compound	space group	system	expt.	method	remark	top zone-centre optical mode [cm⁻¹]
TaNb2Si2C5	P3m1, trigonal	-	-	SevenNet-0 (machine-learned potential)	without LO-TO splitting	812
ordered In0.8Ga0.2As0.2Sb0.8	Imm2, orthorhombic	under biaxial strain of +2.4% in the (001) plane, other dimensions fixed	-	PET-OMat-S (machine-learned potential)	without LO-TO splitting	183
pyrochlore Lu2V2O7	Fd-3m, cubic	-1.2% strain applied along the [110] axis	-	MACE-MPA-0 (machine-learned potential)	without LO-TO splitting	663
RuPt	P4/mmm	+3.6% shear strain between [100] and [001]	-	DFT (r2SCAN)	without LO-TO splitting	213
Sr3Cu2Mg2P4	P-3m1, trigonal	-	-	DFT (r2SCAN)	without LO-TO splitting	346
Mg4Cd2TeSe5	P1, triclinic	+1% strain applied along the [001] axis	-	DFT-PBEsol	without LO-TO splitting	290
ordered ScAl0.5Ga0.5	Fm-3m, cubic	-	-	PET-OMat-S (machine-learned potential)	without LO-TO splitting	275
ZrSn2S3Se3	P3m1, trigonal	under biaxial strain of +1% in the (0001) plane, other dimensions fixed	-	r2SCAN+D3(BJ)	without LO-TO splitting	324
Rb2KTlBr4	P2/m	on the lattice of Rb2KTlI4	-	hybrid DFT (HSE06)	without LO-TO splitting	84
SiC	C2/m, monoclinic	-	SiC (3-layer polytype, F-43m): highest zone-centre phonon 795 cm⁻¹ (Raman)	DFT-PBEsol	without LO-TO splitting	948
PdCuAl2	Fm-3m, cubic	-	-	vdW-DF2	without LO-TO splitting	236
Pb6SSe5	C2/m, monoclinic	under biaxial strain of +1% in the (100) plane, other dimensions fixed	-	hybrid DFT (HSE06)	without LO-TO splitting	161
Sr2IrPtIn4	Amm2, orthorhombic	-	-	hybrid DFT (HSE06)	without LO-TO splitting	157
PbCu2O3	Cmmm	on the lattice of BaCu2O3	-	DFT (LDA)	without LO-TO splitting	629
AcAgOTe	P4/nmm	-	-	hybrid DFT (HSE06)	without LO-TO splitting	400
Zr3RhCu2Al3	P-62m, hexagonal	-	-	hybrid DFT (HSE06)	without LO-TO splitting	357
Ba4PBiO	I4mm, tetragonal	[100]–[001] shear strain: +2.25%	-	HSEsol	without LO-TO splitting	293
BaPdCdGa	R3m, rhombohedral	lattice fixed to that of BaPdInGa	-	PET-MAD-S 1.6 (machine-learned potential)	without LO-TO splitting	170
Be3MgSeTe3	R3m, rhombohedral	-	-	PET-OMat-S (machine-learned potential)	without LO-TO splitting	527
MgBi4O8	P-1, triclinic	(001) biaxial strain, ε = -2%	-	DFT (r2SCAN)	without LO-TO splitting	571
Ba2NF	R-3m	-	-	DFT-PBEsol	without LO-TO splitting	387
ordered Al0.5Ga0.5Te	Cm, monoclinic	-	-	PET-OMat-S+D3(BJ) (machine-learned potential)	without LO-TO splitting	372
TiPd2	I4/mmm, tetragonal	-3% axial strain along [001] at fixed cross-section	-	DFT (r2SCAN)	without LO-TO splitting	228
Sr4ZnIn	P4/mmm, tetragonal	+2.4% strain applied along the [001] axis	-	SevenNet-0 (machine-learned potential)	without LO-TO splitting	101
In5N2As2Sb	R3m, rhombohedral	-	-	DFT (r2SCAN)	without LO-TO splitting	526
Sr2InO3Cl	P4/nmm, tetragonal	-	-	DFT-PBEsol	without LO-TO splitting	617
Ba2Se3	I4_1md, tetragonal	-	-	PET-OMat-S (machine-learned potential)	without LO-TO splitting	245
Na2TiSe3	Imm2, orthorhombic	-	-	DFT-PBEsol	without LO-TO splitting	372
GdGa3O6	R3, rhombohedral	+2.4% axial strain along [0001] at fixed cross-section	-	PET-OMat-S (machine-learned potential)	without LO-TO splitting	610
SnIn4Te7	P-3m1, trigonal	lattice fixed to that of SnSb4Te7	-	rVV10	without LO-TO splitting	136
Pb3MgSnS5	R3m	-	-	DFT (r2SCAN)	without LO-TO splitting	283
InAlS3	R3c, rhombohedral	-	-	DFT (r2SCAN)	without LO-TO splitting	370